Computed values

## ZnO, nanosheet
HSE03 results
theoretical bandgap: 1.95 eV

## PbSnSSe in R3m
DFT (LDA) results
theoretical bandgap: 0.26 eV

## TiTaSi2 in Pm, under 2.5 GPa pressure
DFT-PBEsol results
theoretical bandgap: 0.00 eV

## In3Al3AsSb5 in Pmm2
HSE06@PBE results
theoretical bandgap: 0.93 eV

## K2TeOF4 in Cmcm, under 10 GPa pressure
HSE06@PBE results
theoretical bandgap: 6.19 eV

## Zn2SnGeN4 in Pc, at 5 GPa
HSE06@PBE results
theoretical bandgap: 2.14 eV

## MoHfCN in R3m
DFT-PBEsol results
theoretical bandgap: 0.00 eV

## Ti6AlSiC4 in P-6m2, under 4 GPa pressure
revPBE results
theoretical bandgap: 0.00 eV

## AgScO2 in I41/amd
DFT-PBEsol results
theoretical bandgap: 0.23 eV
experiment: AgScO2 (R-3m): optical gap = 3.8 eV (powder, diffuse reflectance)

## CaAuNiP2 in I-4m2
DFT-PBEsol results
theoretical bandgap: 0.00 eV

## MgMoO4 in I4_1/amd
DFT-HSE06 results
theoretical bandgap: 5.11 eV
experiment: MgMoO4 (C2/m): band gap = 4.97 eV (single crystal, optical absorption edge)

## Ga6PAs5 in Cm, -0.75% (001) biaxial strain
DFT-PBEsol results
theoretical bandgap: 0.41 eV

## YAl3Ga2N6 in P3m1, -3.6% biaxial strain in the (0001) plane, other dimensions held
DFT-HSE06 results
theoretical bandgap: 1.07 eV

## Mg3Zn2CdO6 in Pm, -2.4% axial strain in the [010] direction
HSE06@PBE results
theoretical bandgap: 2.74 eV

## Bi2Sb4Se6Te3, sheet
RPBE results
theoretical bandgap: 0.74 eV

## In2GaSbAs2 in P3m1, uniaxial strain ∥ [0001]: +1.6%, transverse dimensions constant
DFT-PBE results
theoretical bandgap: 0.00 eV